Computed values

LAK gives monoclinic PbCl2 (lead chloride) [P2_1/m] a theoretical electronic band gap of 4.0 eV. When PbCl2 (orthorhombic, Pnma) is measured, the band gap is 4.86 eV (5 K, from n=1 and n=2 excitons, assumed hydrogenic, exciton series).

DFT-LDA gives tetragonal Al3P2As [I-4m2] ((001) biaxial strain, ε = +2%) a theoretical electronic band gap of 1.2 eV.

HSEsol predicts that tetragonal Cs2PoI6 [I4/m] ((001) biaxial strain, ε = +3%) has a theoretical electronic band gap of 2.2 eV.

DFT (PBEsol) predicts that monoclinic PbNa2GeSe4 [Cm] (+2.25% biaxial strain in (010), no Poisson relaxation) has a theoretical electronic band gap of 1.2 eV.

r2SCAN meta-GGA predicts that tetragonal InGa2AlP4 (indium gallium aluminum phosphide) [P-4m2] ((001) biaxial strain, ε = -0.5%) has a theoretical electronic band gap of 1.8 eV.

HISS gives cubic Co-Fe-Al compound Co2FeAl [Fm-3m] (-3% biaxial strain in (001), no Poisson relaxation) a theoretical electronic band gap of 0.0 eV.

HSE06 hybrid DFT predicts that hexagonal AlScCO [P6_3mc] (+0.8% uniaxial strain parallel to [1-100]) has a theoretical electronic band gap of 2.2 eV.

MN15 gives Pb4HgSSe4 [R3m] a theoretical electronic band gap of 2.4 eV.

rev-vdW-DF2 gives tetragonal Ni-Sn compound Ni3Sn [I4/mmm] ((110) biaxial strain, ε = -2%) a theoretical electronic band gap of 0.0 eV. Experiment gives unstrained Ni3Sn (P63/mmc) a band gap of 0 eV (metallic, no gap).

r2SCAN meta-GGA predicts that monoclinic B4N2AsP [Pm] has a theoretical electronic band gap of 0.0 eV.

HSE06 hybrid DFT gives PdNi2Sn [P4/mmm] a theoretical electronic band gap of 0.0 eV.

r2SCAN+D3(BJ) predicts that monoclinic VSeCl [C2/m] (at the lattice parameters of VSCl) has a theoretical electronic band gap of 0.8 eV.

DFT (PBEsol) predicts that orthorhombic Zr-Zn-Ga compound Zr2ZnGa5 [Cmmm] has a theoretical electronic band gap of 0.0 eV.

HSE06 hybrid DFT predicts that CuAgGa2S2Se2 [P1] has a theoretical electronic band gap of 1.7 eV.

DFT-LDA predicts that rhombohedral Zn2Cd3Se2Te3 [R3m] (+1.5% biaxial strain in (0001), no Poisson relaxation) has a theoretical electronic band gap of 0.1 eV.

HSE06 hybrid DFT gives GaAl3N4 [P3m1] a theoretical electronic band gap of 4.7 eV. In the lab, GaAl3N4 (alloy, P63mc) shows a band gap of 5.2 eV (film, doped, 295 K, photoluminescence).

DFT-LDA gives ZrSi2-type HfGe2 ((001) biaxial strain, ε = -1.5%) a theoretical electronic band gap of 0.0 eV. Measurements on unstrained HfGe2 (Cmcm) find a band gap of 0 eV (a metal, no gap).

GLLB-SC predicts that monoclinic Ga2Ag2S3Te [C2] ((001) biaxial strain, ε = +3%) has a theoretical electronic band gap of 1.6 eV.

MS-B86bl predicts that chalcopyrite MgGeAs2 (P = 1.5 GPa) has a theoretical electronic band gap of 1.1 eV.

SCAN0 predicts that Y2O2Te [I4/mmm] (+0.8% uniaxial strain along [100]) has a theoretical electronic band gap of 2.5 eV.

HSE06 hybrid DFT predicts that Ir5Pt [Cmmm] (+1% biaxial strain in the (001) plane) has a theoretical electronic band gap of 0.0 eV.

HSE06 hybrid DFT gives orthorhombic W-Ti-Rh compound W3TiRh2 [Fmm2] a theoretical electronic band gap of 0.0 eV.

PBEsol+DMFT predicts that rhombohedral NaRhTe2 (sodium rhodium telluride) [R-3m] has a theoretical electronic band gap of 0.4 eV.

B3PW91 gives orthorhombic Cd3Be2Se2Te3 [Imm2] (P = 2 GPa) a theoretical electronic band gap of 2.1 eV.

DFT (PBEsol) predicts that MoRh2Zn [P4/mmm] has a theoretical electronic band gap of 0.0 eV.

DSH gives rhombohedral VLi3S3Se [R3m] a theoretical electronic band gap of 4.8 eV.

HSE06 hybrid DFT predicts that orthorhombic Mg-Pt-Ag compound Mg2PtAg [Pmmm] has a theoretical electronic band gap of 0.0 eV.

SCAN gives orthorhombic La3GaO6 (lanthanum gallium oxide) [Cmc2_1] (P = 12 GPa) a theoretical electronic band gap of 4.6 eV.

GW (G0W0 from PBEsol) predicts that ZnAl2Se4 [P-42m] has a theoretical electronic band gap of 3.3 eV. As measured, ZnAl2Se4 (I-4) has a band gap of 3.68 eV (single crystal, 10 K, direct, from A exciton series limit, E||c, excitonic reflection spectra).

DFT (PBEsol) gives monoclinic RbBe2F5 (rubidium beryllium fluoride) [C2] ([010], [100] shear strain component = +3%) a theoretical electronic band gap of 7.2 eV.

HSE06 hybrid DFT predicts that tetragonal Cd3SnSe4 (cadmium tin selenide) [I-42m] (-1% uniaxial strain parallel to [100]) has a theoretical electronic band gap of 1.6 eV.

TASK predicts that monoclinic SnSi7 (tin silicide) [Cm] ((001) biaxial strain, ε = +1.6%) has a theoretical electronic band gap of 0.7 eV.